Computed values

Task: estimate the vdW-DF2 result for a neutral native sulfur interstitial (S_i) in Ta2NbIn2S6 in No. 5 (33-atom cell, chemical potentials of the pure elements) (remark: doubtful: it includes the strain energy of another functional's geometry).
Answer: formation enthalpy 1.42 eV

Task: estimate the r²SCAN+SOC result for the (110) facet of AgAl3 in No. 129 (10.2 Å thick).
Answer: electron work function 4.46 eV

Q: What does PBEsol give for a neutral missing sodium atom (v_Na) in NaCaIrH6 in No. 216 (72 atoms per supercell)?
A: The net μ_spin per cell is 1 Bohr magnetons and the largest on-site spin moment is 0.076 Bohr magnetons.

Q: What does PBEsol give for ZrNbI6 in No. 12?
A: The mean density of states in a window of roughly ±0.4 eV centred on E_F is 0.762 states/eV per atom.

Q: What does PBEsol give for Sr4Po3S in No. 221?
A: The orientationally averaged effective hole mass (harmonic average) is 0.266 m₀, the G_VRH is 21.37 GPa, the E_VRH is 53.21 GPa, the frequency of the highest optical mode at Γ in the computed cell is 137.5 cm^-1, the Poisson's ratio ν_H in the Hill approximation is 0.245 and the longitudinal sound velocity v_l (polycrystalline) is 3.292 km/s.

Q: What does PET-OMat-S (machine-learned potential) give for cadmium incorporated on the palladium sublattice (Cd_Pd) in B2 ScPd (1 of 16 replaced)?
A: The ΔE_sub is 1.38 eV.

Task: estimate the HISS result for vanadium incorporated on the hafnium sublattice in Hf2MoO6 in No. 12 (12.5% V doping) (remark: doubtful: the cells may differ in a second way, such as a distortion that only some of them made, so their differences needn't come from the stated change).
Answer: computed largest gap near E_F 2.325 eV and computed ε(lowest unoccupied) − ε(highest occupied) 2.325 eV

Q: What does MACE-MPA-0 (machine-learned potential) give for iron incorporated on the nickel sublattice (Fe_Ni) (site 2 of 2) in Ni2AgCuIn8 in No. 89 (1 of 4 replaced)?
A: The ΔE_sub is 0.92 eV.

Q: What does r²SCAN+rVV10 give for the (001) facet of CoGa2 in No. 63 (12.1 Å thick)?
A: The mean density of states in a window of roughly ±0.2 eV centred on E_F is 0.507 states/eV per atom.

Task: estimate the PBEsol+SOC result for the (100) facet of Pu2Ni2In in No. 127 (3.5 Å thick) (remark: not the ground state).
Answer: electron work function 2.92 eV

Q: What does r²SCAN give for a neutral native antimony interstitial (Sb_i) in Sn6Sb2TeSe3 in No. 2 (36 atoms per supercell)?
A: The maximum host-atom displacement Δr_max is 0.752 Å.

Task: estimate the LDA result for Ti4Mo4C3N5 in P3m1 (remark: doubtful: it includes the strain energy of another functional's geometry).
Answer: ΔH_f -0.99 eV per atom

Q: What does PBEsol give for the (010) facet of ordered PbS0.6Te0.4 in No. 166 (6.5 Å thick)?
A: The electron work function is 4.32 eV.

Task: estimate the r²SCAN result for bismuth incorporated on the tin sublattice (Bi_Sn) in dicalcium stannate in No. 74 (1 of 4 replaced).
Answer: ΔE_sub 2.78 eV

Q: What does HSE06 give for Zn substituting for Sn in Ti3Sn in Pm-3m (25% Zn)?
A: The mean density of states in a window of roughly ±0.4 eV centred on E_F is 0.884 states/eV per atom.

Task: estimate the PET-OMat-S (machine-learned potential) result for a neutral missing boron atom (v_B) in InBPAs in No. 25 (32-atom cell, chemical potentials of the pure elements).
Answer: formation enthalpy -0.68 eV

Task: estimate the r²SCAN result for the (100) facet of CdHg4Se4Te in No. 119 (8.8 Å thick).
Answer: electron affinity χ 4.60 eV

Q: What does r²SCAN+rVV10 give for the (11-20) facet of CoNi2Cu5 in No. 160 (6.2 Å thick) (remark: doubtful: it includes the strain energy of another functional's geometry)?
A: The surface energy is 2.38 J m⁻².

Q: What does SOGGA give for Ga4NP2Sb in No. 156?
A: The mean density of states in a window of roughly ±0.2 eV centred on E_F is 0.125 states/eV per atom.

Task: estimate the DD-RSH-CAM result for molybdenum incorporated on the calcium sublattice (Mo_Ca) in C4A3 in No. 217 (1 of 8 replaced).
Answer: computed ε(lowest unoccupied) − ε(highest occupied) 3.564 eV, net μ_spin per cell 2 Bohr magnetons and largest on-site spin moment 1.457 Bohr magnetons

Task: estimate the HISS+SOC result for a neutral missing sulfur atom (v_S) (site 1 of 5) in a sheet of Ta2Mo3S10 (30 atoms per supercell) (remark: doubtful: this k-mesh is coarse for a metal).
Answer: electron work function 6.03 eV

Q: What does r²SCAN give for tungsten incorporated on the germanium sublattice (W_Ge) in germanium(IV) sulfide in No. 137 (1 of 8 replaced) (remark: doubtful: it includes the strain energy of another functional's geometry)?
A: The ΔE_sub is 0.45 eV.

Task: estimate the r²SCAN result for Ca2N2S in C2/c.
Answer: lattice parameter a 13.74 Å, cell parameter along the b axis 3.925 Å, cell parameter along the c axis 6.746 Å, theoretical density 2.663 g/cc, average nearest-neighbor distance ⟨d_NN⟩ 1.998 Å and conventional unit cell angle β 106.0 deg

Task: estimate the HSE06 result for Cl substituting for S (site 2 of 6) in AgP2BiS6 in P-1 (1 in 24).
Answer: computed largest gap near E_F 1.679 eV and computed ε(lowest unoccupied) − ε(highest occupied) 0.000 eV
As measured, undoped AgP2BiS6 (P-1) has a band gap of 1.7 eV (powder, 295 K, diffuse reflectance).